DFT results

compound & symmetry & system & method & remark & result & expt. \\
\hline
SrScAgSeTe2 & Cmcm, orthorhombic & - & r2SCAN meta-GGA & - & a 4.299 Å; unit-cell parameter b 14.35 Å; cell parameter along the c axis 10.69 Å & - \\
ZrTi2Nb3Ni9 & P1 & - & BEEF-vdW & doubtful: it includes the strain energy of another functional's geometry & formation enthalpy -0.21 eV atom⁻¹ & - \\
NiAl5 (110) & P4/mmm, tetragonal & 7.9-Å-thick slab & r²SCAN+rVV10 & - & surface energy γ 1.47 J m⁻² & - \\
ordered GaTe0.5S0.5 & Cm, monoclinic & - & vdW-DF2 & - & volume 30.5 Å³/atom & - \\
GaS (gallium(II) sulfide) & R-3m, rhombohedral & Sb atom occupying a S lattice site (Sb_S), on 1 of 26 sublattice sites & HSE06+D3(BJ) & doubtful: it includes the strain energy of another functional's geometry & substitution energy 3.06 eV & - \\
Ga (gallium) & Cmcm, orthorhombic & (010) surface plane, 4.0-Å-thick slab & r2SCAN meta-GGA & doubtful & N(E) within ~0.2 eV of E_F 0.623 states/eV per atom & - \\
wurtzite AlAs & P63mc & (11-20) surface, 14.0 Å film & rSCAN & - & ionization potential 5.67 eV & AlAs (F-43m): ionisation energy = 6 eV \\
Sc4GaGeC2 (11-20) & P-6m2, hexagonal & 8.2-Å-thick slab & HSE06 hybrid DFT & doubtful & N(E) within ~0.2 eV of E_F 0.202 states/eV per atom & - \\
Sr2AsBr & I4_1/amd, tetragonal & - & SOGGA & - & reciprocal of the direction-averaged inverse hole effective mass 0.464 m₀; G_Hill 21.37 GPa; Hill Young's modulus E_H 52.61 GPa; stiffness matrix element C11 93.72 GPa; stiffness matrix element C12 11.86 GPa; stiffness matrix element C13 11.43 GPa & - \\
NbVO5 & Pnma, orthorhombic & - & r²SCAN0 & - & calculated maximum bandgap in the neighbourhood of the Fermi energy 4.299 eV; calculated energy gap between occupied and unoccupied states 4.299 eV & - \\
Ti10Ge7 & P-31m, trigonal & Ta atom occupying a Ti lattice site (Ta_Ti) (site 2 of 3), on 1 of 20 sublattice sites & HSE06 hybrid DFT & - & substitution energy 0.31 eV & - \\
VSe2 (vanadium diselenide) & R3m, rhombohedral & - & rVV10 & - & volume 20.9 Å³/atom & - \\
ordered Ga0.2Al0.8N (110) & I4/m, tetragonal & 9.1-Å-thick slab & DFT-LDA & - & calculated E_g^dir 2.387 eV & - \\
ordered Ta1.5Nb0.5O5 & P1, triclinic & neutral Ta vacancy defect (Vac_Ta) (site 1 of 3), simulation box of 28 atoms & r2SCAN meta-GGA & - & calculated maximum bandgap in the neighbourhood of the Fermi energy 1.954 eV; calculated energy gap between occupied and unoccupied states 1.954 eV & - \\
ordered Mg0.5Zn0.5Rh & P4/mmm, tetragonal & neutral Rh-on-Mg antisite defect (Rh_Mg), 32-atom cell, chemical potentials of the pure elements & r2SCAN meta-GGA & - & defect formation energy 1.61 eV & - \\
Mg2Rh3Si & Cmmm, orthorhombic & - & optB88-vdW & - & N(E) within ~0.4 eV of E_F 0.240 states/eV per atom & - \\
Hf2NbSb & P4/mmm, tetragonal & - & r2SCAN meta-GGA & - & a 3.635 Å; cell parameter along the c axis 6.247 Å & - \\
ordered Mg0.2Hg0.4Zn0.4Te (100) & I-4m2, tetragonal & 6.7-Å-thick slab & DFT (PBEsol) & - & ionization potential 4.94 eV & - \\
ordered Hf0.5Ti0.5Ag5 & I4/mmm, tetragonal & - & DFT (PBEsol) & - & bulk modulus K 120 GPa & - \\
CaCoGa4 (001) & Pmma, orthorhombic & 20.3-Å-thick slab & r2SCAN meta-GGA & - & N(E) within ~0.2 eV of E_F 0.418 states/eV per atom & - \\
Hf5SnSb2 (101) & I4/mcm, tetragonal & 12.5-Å-thick slab & MGGAC & - & calculated E_g 0.00 eV & - \\
hcp cobalt & P6_3/mmc, hexagonal & - & r2SCAN meta-GGA & - & N(E) within ~0.4 eV of E_F 0.813 states/eV per atom; spin polarization near E_F -69.76 %; maximum spin magnetic moment on a single atom 1.768 μ_B & ordered moment = 1.71 μB (powder, for Co) \\
Y5SnS4 (100) & I4/m, tetragonal & 13.3-Å-thick slab & HSE12s & - & work function Φ 2.71 eV & - \\
Zr3SSe4Te & P3m1, trigonal & neutral Te-on-Se antisite defect (Te_Se) (site 3 of 4), 36-atom cell, chemical potentials of the pure elements & PET-MAD-S 1.6 (machine-learned potential) & doubtful: it includes the strain energy of another functional's geometry & defect formation energy 0.84 eV & - \\
CsZnAs (010) & C2/m, monoclinic & 10.4-Å-thick slab & HSE06 hybrid DFT & - & calculated E_g 1.60 eV & - \\
CeCo2Ge2 (100) & I4/mmm, tetragonal & 4.0-Å-thick slab & r2SCAN meta-GGA & - & magnetic moment 0.00 μB/atom & - \\
Hf4PtS10 & C2/m & sheet, 1 layer & r²SCAN+rVV10 & - & calculated E_g^dir 1.646 eV & - \\
Au4Sn3 & I-43d, cubic & - & r²SCAN+SOC & - & N(E) within ~0.4 eV of E_F 0.355 states/eV per atom & - \\
Cs2LiSb (010) & Cmcm, orthorhombic & 8.7-Å-thick slab & DFT (PBEsol) & - & surface energy γ 0.29 J m⁻² & - \\
Sc2Au2Zn3 (100) & C2/m, monoclinic & 13.2-Å-thick slab & r2SCAN meta-GGA & - & work function Φ 3.74 eV & - \\
Y3NbRu4 & P4/mmm, tetragonal & Ni atom occupying a Ru lattice site (Ni_Ru) (8-fold site), on 1 of 16 sublattice sites & r2SCAN meta-GGA & - & substitution energy -0.20 eV & - \\
Ga6N5As & Cm & neutral Ga vacancy (site 5 of 6), 24-atom cell, from the pure elements & r²SCAN+SOC & doubtful: it includes the strain energy of another functional's geometry & defect formation energy 2.81 eV & - \\